How well do first-principles methods describe C6H2NF5 (Cc)?

Volume
- lab: 10.79 Å³/atom (100 K, diffraction)
- calculated, r2SCAN+rVV10: 10.2 Å³/atom